Computed values

formula	space group	system	measured	theory	remark	result
CaF2-type platinum dialuminide	-	+3% equibiaxial strain in (110)	unstrained PtAl2 (Fm-3m): volume 17.20 Å³/atom (diffraction)	MEAM (force field)	-	volume 16.6 Å³ per atom
Sb2ScY	P4/mmm, No. 123	-	-	PET-OMAD-S (machine-learned potential)	-	transverse speed of sound in a polycrystal 2.440 km/s; elastic Debye temperature 270.6 K
half-Heusler FeSbTa	F-43m, No. 216	-	band gap 0.53 eV (room-temperature FTIR reflectance)	GW (G₀W₀@PBEsol)	-	theoretical band gap 0.66 eV
antifluorite Rb2S	Fm-3m	at 4 GPa	-	HSE03	-	theoretical smallest direct gap 3.891 eV
AlB2P2As	I-4m2	+1% uniaxial strain along [001]	-	r2SCAN+D4	-	energy relative to the unstrained cell 1.045 meV/atom; uniaxial stress, positive in tension 2.303 GPa
Co2RhTa	P4/mmm, No. 123	-	-	SevenNet-l3i5 (machine-learned potential)	-	volume 13.1 Å³ per atom
CaPd2As2	I4/mmm	on the lattice of CaFe2As2	-	revTPSS	-	density of states within about 0.2 eV of the Fermi level 0.400 states/eV per atom
ordered ZnSe0.5Te0.5	P-4m2, No. 115	-	ZnSe0.5Te0.5 (alloy, F-43m): band gap 2.12 eV	PBE0@PBE	-	theoretical smallest direct gap 2.599 eV
ε-indium sulphide	-	-	a = 6.561, c = 17.57 Å (diffraction); In2S3 (I41/amd): density 4.63 g/cm³	GGA-PBEsol	-	lattice constant a 6.574 Å; lattice constant c 17.61 Å; density 4.925 g/cm³; mean distance to the nearest neighbour 2.558 Å
wurtzite cadmium(II) sulfide	-	P = 6 GPa	CdS (P63mc) at ambient pressure: band gap 2.42 eV	HSE06@PBE	-	theoretical smallest direct gap 2.319 eV
zinc telluride	-	-0.8% equibiaxial strain in (001)	unstrained ZnTe (F-43m): volume 28.22 Å³/atom (diffraction)	revPBE	-	volume 30.2 Å³ per atom
Al2PAs	P-4m2	+2% biaxial strain in the (001) plane	-	WC	doubtful	mean electron effective mass 0.28 electron masses
TaNb2	I4/mmm	on the lattice of TaMo2	-	GGA-PBEsol	-	theoretical band gap 0.00 eV
CHf2O	R-3m, No. 166	-	-	MACE-MPA-0 (machine-learned potential)	-	formation energy -1.88 eV per atom
wurtzite boron nitride	-	P = 8 GPa	BN (cubic, F-43m) at ambient pressure: shear modulus 405 GPa (polycrystal, 298 K); BN (hexagonal, P63/mmc) at ambient pressure: Young's modulus 84 GPa (ceramic)	PET-OMAD-S (machine-learned potential)	-	shear modulus (Hill average) 370.1 GPa; Young's modulus (Hill average) 850.4 GPa; elastic constant C11 928.7 GPa; elastic constant C12 193.7 GPa; elastic constant C13 74.95 GPa; elastic constant C33 1089 GPa
Se2TlY	R-3m, No. 166	-	-	PET-OMAD-S (machine-learned potential)	-	bulk modulus 42 GPa
PbYZn	F-43m, No. 216	-	-	DFT-LDA	-	bulk modulus 64 GPa
RhRu	P3m1, No. 156	-	-	GGA-PBEsol	-	resistivity from phonons at 300 K (in the basal plane) 8.107 μΩ cm; resistivity from phonons at 300 K (along c) 13.54 μΩ cm; electron-phonon coupling constant λ 0.487; electrons' mean free path at 300 K 6.298 nm
rock salt barium monotelluride	Fm-3m, No. 225	P = 2 GPa	BaTe (Fm-3m) at ambient pressure: volume 42.62 Å³/atom (diffraction)	SCAN	-	volume 41.5 Å³ per atom
TiAl3-type Pt3V	-	-	Pt3V (phase not stated): ordered moment 1 μB (for V, 1.7 K, atomically ordered)	r2SCAN meta-GGA	-	density of states within about 0.2 eV of the Fermi level 0.759 states/eV per atom; mean Fermi velocity 3.780 10⁵ m/s; spin polarisation near the Fermi level 43.20 %; largest spin moment on one atom 1.272 μB
ordered Si0.5Sn0.5	P6_3mc, No. 186	+1.5% equibiaxial strain in (0001)	-	r2SCAN meta-GGA	-	energy relative to the unstrained cell 5.762 meV/atom; mean in-plane stress, positive in tension 2.213 GPa
barium monosulfide	Fm-3m, No. 225	at the lattice parameters of SrS	unstrained BaS (rock salt, Fm-3m): band gap 3.8 eV	HSE06@PBE	-	theoretical band gap 2.55 eV
YRu2Si2	I4/mmm	-	-	r2SCAN meta-GGA	-	resistivity times mean free path, ρλ (along c) 9.995 10⁻¹⁶ Ω m²
delafossite copper(I) aluminate	R-3m, No. 166	-1% equibiaxial strain in (0001)	-	rigid-ion Morse (force field)	-	energy relative to the unstrained cell 2.461 meV/atom; mean in-plane stress, positive in tension -4.086 GPa